At the PET-OMat-S (machine-learned potential) level, Sr4Te3S (Pm-3m) shows an average volume per atom of 35.7 Å3/atom.

At the PET-OMat-S (machine-learned potential) level, CrAg3 (I4/mmm) shows an average volume per atom of 17.5 Å3/atom.

At the r²SCAN+rVV10 level, InGa3P4 (P3m1) (-3% biaxial strain parallel to (10-10)) shows an average volume per atom of 20.5 Å3/atom.

According to DFT (PBEsol), KNaBeGeCl6 (R3) (-2% biaxial strain parallel to (0001)) has an average volume per atom of 26.9 Å3/atom.

According to DFT (r2SCAN), Rh3MnAs4 (Pm) has an average volume per atom of 15.8 Å3/atom.

According to DFT (PBEsol), Zr8C4O (P-4m2) (+0.5% biaxial strain parallel to (001)) has an average volume per atom of 15.5 Å3/atom.

At the vdW-DF2 level, Y2CrNiGe4 (Amm2) (remark: not the ground state) shows an average volume per atom of 20.6 Å3/atom.

At the PBE+U level, Gd2Ru4Ge5 (Cmcm) shows an average volume per atom of 19.4 Å3/atom.

At the MACE-MPA-0 (machine-learned potential) level, Ta4CO2N (P4/mmm) (remark: doubtful: it relaxed to a cell whose proportions differ from the given one's by over 8%) shows an average volume per atom of 11.3 Å3/atom.

According to DFT (PBEsol), Ba2Cu2MnO2Se2 (I4/mmm) has an average volume per atom of 17.9 Å3/atom.

According to DFT (LDA), Sr3BiO6 (R-3) has an average volume per atom of 16.1 Å3/atom.

At the r²SCAN+rVV10 level, P (Pa-3) shows an average volume per atom of 34.8 Å3/atom. Measurements on P (Cmce) find a volume of 19.03 Å³/atom (293 K, diffraction).

According to hybrid DFT (HSE06), Pd3AuSn6 (R-3m) has an average volume per atom of 22.1 Å3/atom.

At the PET-OMat-S (machine-learned potential) level, Ti3TaMn4 (Fmmm) shows an average volume per atom of 13.6 Å3/atom.

At the hybrid DFT (HSE06) level, ScGa5B2N8 (P3m1) shows an average volume per atom of 10.4 Å3/atom.

According to PET-MAD-S 1.6 (machine-learned potential), RaSb2O6 (P-31m) (-1.5% biaxial strain parallel to (0001)) has an average volume per atom of 16.2 Å3/atom.

According to SevenNet-l3i5 (machine-learned potential), Mg3Y2CuAu (C2) (C2 order) has an average volume per atom of 23.6 Å3/atom.

According to PET-OMat-S (machine-learned potential), Rh2RuAl4 (R3m) (+1% biaxial strain parallel to (0001)) has an average volume per atom of 15.0 Å3/atom.

According to PET-MAD-S 1.6 (machine-learned potential), Y2Cu4As5 (I4/mmm) (-0.8% uniaxial strain along [110]) has an average volume per atom of 17.6 Å3/atom.

At the DFT (r2SCAN) level, GaAlPAs (Pmm2) shows an average volume per atom of 21.6 Å3/atom.

At the HSEsol+SOC level, Zr5Ru4In (P4/mmm) shows an average volume per atom of 17.7 Å3/atom.

According to hybrid DFT (HSE06), Si3GeC4 (Cm) (Cm ordered phase, 42% dissimilar pairs) has an average volume per atom of 10.7 Å3/atom.

According to DFT (PBEsol), InGa3N2As2 (P3m1) has an average volume per atom of 17.8 Å3/atom.

According to DFT (PBEsol), TaWGe2Si2 (C2/m) (P = 2.5 GPa) has an average volume per atom of 14.5 Å3/atom.